First-principles data

Mg2GeSiO6 in #9
functional: MACE-MPA-0 (machine-learned potential)
enthalpy of formation: -2.6 eV per atom

AgIn2 in #164
functional: DFT (PBEsol)
enthalpy of formation: 0.0 eV per atom

GeSb2Te4, nanosheet
functional: DFT (r2SCAN)
hole eff. mass (directional harmonic avg.): 0.219 m₀

SrPSe3 in #14, -0.75% (001) biaxial strain
functional: DFT (PBE)
average volume per atom: 28 Å^3/atom
measured: unstrained SrPSe3 (P21/c): volume 26.68 Å³/atom (diffraction)

TlIn2 in P6/mmm, on the lattice of TlBi2
functional: PBE+SOC
remark: doubtful
average DOS within approximately ±0.2 eV of the Fermi level: 0.530 states/eV per atom
mean carrier speed at the Fermi energy: 8.796 10⁵ m/s

Ni4S5F3 in Imm2
functional: DFT (PBE)
magnetization M: 0.2 μ_B/atom

rhombohedral BiAlO3 in R3c, -1.5% biaxial strain in the (0001) plane
functional: PET-OMAD-S+D3(BJ) (machine-learned potential)
average volume per atom: 10 Å^3/atom

NiTi2P2O10 in #14
functional: PBE+U
magnetization M: 0.1 μ_B/atom

WPt2Si3 in #26
functional: DFT (PBEsol)
average DOS within approximately ±0.4 eV of the Fermi level: 0.201 states/eV per atom

AuHO2, nanosheet, uniaxial ε = -0.75% along the shortest lattice translation
functional: DFT (r2SCAN)
remark: doubtful
E_vac − E_CBM: 5.0 eV

CaSnZr2O6 in #123
functional: DFT (PBE)
lowest Γ-point phonon frequency excluding acoustic modes (imaginary reported as negative): -169.1 cm⁻¹

K2AgBi in #63, uniaxially strained by -1.5% along [100]
functional: PET-OMAD-S (machine-learned potential)
average volume per atom: 34 Å^3/atom
measured: unstrained K2AgBi (C2221): volume 35.01 Å³/atom (diffraction)

GeC, nanosheet, uniaxial ε = -0.8% along the shortest lattice translation
functional: GFN1-xTB (tight binding)
remark: without LO-TO splitting
ω_max(Γ): 816 cm⁻¹

body-centered cubic Ni
functional: optB86b-vdW
average volume per atom: 11 Å^3/atom
measured: Ni (Fm-3m): volume 10.94 Å³/atom (293 K, diffraction)

CuAu-ordered InGaP2 in P-4m2
functional: PET-OMAD-S (machine-learned potential)
lowest Γ-point phonon frequency excluding acoustic modes (imaginary reported as negative): 71.15 cm⁻¹

Sr2AuMnGe2 in #62
functional: DFT (PBE)
magnetization M: 0.0 μ_B/atom

RePBr in #187
functional: rVV10
average volume per atom: 19 Å^3/atom

In4GaP4As in #8, +1% (001) biaxial strain
functional: DFT (PBE)
computed energy band gap: 0.4 eV

GaAlNAs in P3m1
functional: DFT (PBE)
average DOS within approximately ±0.2 eV of the Fermi level: 0.136 states/eV per atom

Ba2SrTi3O9 in P4/mmm, -4.5% uniaxial strain along [100]
functional: PET-OMat-S (machine-learned potential)
average volume per atom: 13 Å^3/atom

TiZr2TaSi4 in #25, uniaxially strained by +0.8% along [010]
functional: DFT (PBE)
average DOS within approximately ±0.2 eV of the Fermi level: 0.537 states/eV per atom
strain-induced change in total energy: 0.433 meV/atom
tension-positive uniaxial stress: 0.985 GPa

Sc2AlGaO6 in #146, at the lattice parameters of In2AlGaO6
functional: BLYP
computed energy band gap: 3.6 eV

Ga3AlAs4 in #8
functional: DFT (PBEsol)
remark: without LO-TO splitting
ω_max(Γ): 358 cm⁻¹

layered hexagonal AlN in #194
functional: rSCAN
computed energy band gap: 4.1 eV
measured: AlN (hexagonal): band gap 6.2 eV (300 K, direct)